According to PET-OMat-S (machine-learned potential), Sc3AsTe (No. 11) has a bulk modulus K of 70 GPa.
According to PBEsol, Sc4ZrAg (P4/mmm) has a bulk modulus K of 69 GPa.
At the HISS level, Sr2VInAl2S8 (No. 111) shows a bulk modulus K of 38 GPa.
According to MACE-MPA-0 (machine-learned potential), Cu8As (I4/mmm) has a bulk modulus K of 124 GPa.
At the r²SCAN level, PtCu5Zn6 (Immm) (remark: doubtful: it relaxed to a cell whose proportions differ from the given one's by over 8%) shows a bulk modulus K of 142 GPa.
According to PET-OMat-S (machine-learned potential), CsTl4I5 (No. 71) has a bulk modulus K of 12 GPa.
At the PET-OMat-S (machine-learned potential) level, MoCo3Si2Ge2 (No. 1) shows a bulk modulus K of 163 GPa.
According to PET-OMat-S (machine-learned potential), Y3Ni2AuIn3 (No. 189) has a bulk modulus K of 81 GPa.
At the r²SCAN level, IrPdNi4Ge4Si2 (No. 107) shows a bulk modulus K of 157 GPa.
According to PET-OMat-S (machine-learned potential), TiZr2Ga2 (No. 127) has a bulk modulus K of 110 GPa.
According to PET-OMat-S (machine-learned potential), Zr2Ni3Sn2 (No. 160) has a bulk modulus K of 130 GPa.
At the PBEsol level, TiCo5Al4 (No. 123) shows a bulk modulus K of 192 GPa.
According to r²SCAN, Cs2BaCd2S4 (No. 12) has a bulk modulus K of 23 GPa.
According to HSE06, HfZrTi6Mn4 (No. 139) has a bulk modulus K of 144 GPa.
According to PBEsol, V2Pd5 (No. 15) has a bulk modulus K of 208 GPa.
At the MACE-MPA-0 (machine-learned potential) level, BaSr2Ag12 (No. 69) shows a bulk modulus K of 42 GPa.
At the MACE-MPA-0 (machine-learned potential) level, Mg3TiCo3Rh (I212121) shows a bulk modulus K of 116 GPa.
According to PBEsol, NiPtTe10 (No. 12) has a bulk modulus K of 43 GPa.
At the PET-OMat-S (machine-learned potential) level, Rb3K2CuAsP (No. 160) shows a bulk modulus K of 17 GPa.
According to PBEsol, LaSbP2 (No. 8) has a bulk modulus K of 67 GPa.
At the PBEsol level, NaAgZn2In2S6 (No. 6) shows a bulk modulus K of 57 GPa.
At the PBEsol level, MoPt2Ge3 (Pmc21) shows a bulk modulus K of 187 GPa.
When MgSe (Fm-3m) is measured, the bulk modulus is 62.8 GPa (powder, energy-dispersive X-ray diffraction under pressure). At the r²SCAN level, rock-salt MgSe (Fm-3m) shows a bulk modulus K of 66 GPa.
At the PET-OMat-S (machine-learned potential) level, Y3NiIn5 (No. 189) shows a bulk modulus K of 64 GPa.